First-principles data

Experiment gives FeO(OH) (goethite, Pnma) a bulk modulus of 140.3 GPa (298 K, fitted with K' = 4.6, diamond anvil cell XRD). γ-FeO(OH) (Cmc2₁, no. 36) was studied in r2SCAN+rVV10, where its bulk modulus K equals 100 GPa.

Within r2SCAN, LiRh₂NbO₆ (C2/m, no. 12) is found to have a formation energy of -1.69 eV/atom.

Within r2SCAN, BaNbN₂ (P4/nmm, no. 129) is found to have a formation energy of -1.15 eV/atom.

LiBiF6 (R-3) was studied in r2SCAN, where its calculated minimum direct energy gap equals 3.76 eV.

CsSrTeCl (P4/nmm, no. 129) was studied in r2SCAN+rVV10, where its mass density equals 4.16 g/cm^3, its decomposition energy ΔE_d (compound minus competing phases) equals 55 meV/atom and its atomization energy per atom equals 3.77 eV/atom.

Within HSE06, Li₂MnO₂ (C2, no. 5) is found to have a calculated minimum direct energy gap of 2.70 eV.

Within r2SCAN+U, Fe₃TiO₆ (P1, no. 1) is found to have a largest atomic magnetic moment of 3.88 Bohr magnetons, a J_s of 0.45 T and a FM stabilisation energy against the most favourable competing order of -120.2 meV per magnetic atom.

Experimentally, CuGaI4 (I-4) has a volume of 35.91 Å³/atom (diffraction). CuGaI₄ (I4̄, no. 82) was studied in HSEsol, where its cell volume per atom equals 36.2 A^3/atom.

(S₄)(AsF₆)₂ (P1̄, no. 2) was studied in r2SCAN+D4, where its mass density equals 3.21 g/cm^3 and its decomposition energy ΔE_d (compound minus competing phases) equals -4 meV/atom.

In the lab, CdTiO3 (R-3) shows a volume of 11.85 Å³/atom (diffraction). Within r2SCAN, ilmenite CdTiO₃ is found to have a cell volume per atom of 11.8 A^3/atom.

MnPdF₄ (I4̄m2, no. 119) was studied in r2SCAN+U, where its formation energy equals -2.12 eV/atom.

Within r2SCAN, FeGaF₆ (R3̄, no. 148) is found to have a calculated minimum direct energy gap of 2.84 eV.